Crystal, Symmetry, Case, Theory, Remark, Theoretical max. energy gap near EF [eV], Theoretical HOMO-LUMO energy gap ΔEHL [eV], experimental value
ordered LiTa₀.₅Nb₀.₅O₃, R3, -, GGA-PBE, -, 3.534, 3.534, -
ordered InGa₀.₅Al₀.₅S₃, R3, "Sc-on-In substitution (site 1 of 2), 1 in 6", GGA-PBEsol, doubtful, 1.233, 1.233, -
ordered Sc₀.₂₅In₀.₂₅Al₀.₅N, R3m, "neutral vacant N site (next to 3 Al and 3 Sc), 32-atom cell", MS2, -, 1.170, 0.000, -
FePI, Pmn2₁, -, optB88-vdW, -, 0.400, 0.400, -
ordered Sn₀.₂Si₀.₈, R3m, "Al-on-Si substitution (site 8 of 8), 1 in 32", r²SCAN, -, 0.331, 0.000, -
CaCd2P2, P-3m1, "As substituting for P, 1 in 12", HSE, -, 1.722, 1.722, "undoped CaCd2P2 (P-3m1): band gap 1.58 eV (powder, photoluminescence)"
LaTi2TaO8, I-4m2, "Ga substituting for Ti (site 1 of 2), 1 in 6", GGA-PBE, -, 2.729, 0.000, -
molybdenum(VI) oxide-II, -, -, r2SCAN+rVV10, -, 2.325, 2.325, MoO3 (Pnma): band gap 3.1 eV (n-type)